First-principles data

r²SCAN gives Al2MgO4 spinel a volume of 9.4 Å³ per atom. When it is measured, the volume is 9.42 Å³/atom (diffraction).
r²SCAN predicts that TaHf2N [R-3m] has a volume of 16.2 Å³ per atom.
r²SCAN predicts that ZnBe3O4 [I-42m] has a strain at the best match to Ge(001) that keeps its symmetry of 0.3 %, a smallest cell that fits Ge(001) within 2% of 16 Å², a strain at the best simple match to Ge(001) that keeps its symmetry of 0.3 % and a strain at the best simple match to Ge(001) of 0.3 %.
r²SCAN predicts that Cr5V3Ta3Ti [Pm] has a formation energy of -0.05 eV per atom.
r²SCAN+rVV10 predicts that the TiAl3 (001)/BaSnO3 (100) interface (remark: this method failed a lab check: work of separation) has a work of separation of 2.70 J/m².
r²SCAN+rVV10 gives F-43m BeTe(110) on P4mm BaTiO3(110) a work of separation of 1.48 J/m², a shortest distance across of 1.56 Å and an interface dipole of 1.92 eV.
r²SCAN predicts that Nb2WB2 [P4/mbm] (partner: Cu(001), face: (0 0 1)) has a work of adhesion to Cu(001) by r2SCAN of 3.72 J/m².
r²SCAN+rVV10 with HSE06 band edges gives the hexagonal GaN (10-10)/NdNbO4 (110) heterojunction, fit 2 (remark: 4f levels left out) a valence offset (film less substrate) of 1.27 eV and a conduction offset (film less substrate) of -0.720 eV.
HSE06 with spin–orbit coupling gives the interface of GaAs with Al0.0625Ga0.9375As0.125P0.625Sb0.25, coherently strained to (001)-oriented GaAs a hole barrier from the first layer into the second of -0.0788 eV and a calculated first layer's gap of 1.30 eV.
r²SCAN+rVV10 gives an Ir (001) coating on Zr-terminated CaZrO3 (010) (orthorhombic perovskite type) (remark: this method failed a lab check: a work of adhesion's change between two substrates) a work of separation of 1.84 J/m², a work of adhesion (at most twice the metal's surface energy) of 1.84 J/m² and a contact angle of 119 degrees.
r²SCAN gives Cr4Mn3Zn2GeSe3S5 [P31m] a formation energy of -0.68 eV per atom.
r²SCAN+rVV10 predicts that the IrO2 (110)/ZnSb2O6 (100) interface, fit 3 (remark: this method failed a lab check: work of separation) has a work of separation of 1.43 J/m².
r²SCAN+rVV10 with HSE06 band edges gives FeRh (100)/MgO (100) (remark: this method failed a lab check: a barrier's change between two metals on one substrate) an electron barrier of 2.93 eV and a hole barrier of 3.77 eV.
r²SCAN+rVV10 predicts that the CsH (100)/Sc2O3 (100) interface has a work of separation of 1.29 J/m², a shortest distance across of 2.04 Å and an interface dipole of -1.42 eV.
r²SCAN+rVV10 gives the AlGaN2 (100) [wurtzite (11-20)]/rhombohedral Ga2O3 (01-12) interface a work of separation of 3.63 J/m², a shortest distance across of 1.81 Å and an interface dipole of -0.190 eV.
r²SCAN+rVV10 with HSE06 band edges predicts that tetragonal MoO2 (101)/AlSb (110) (remark: this method failed a lab check: a barrier's change between two metals on one substrate) has an electron barrier of 1.16 eV and a hole barrier of 0.391 eV.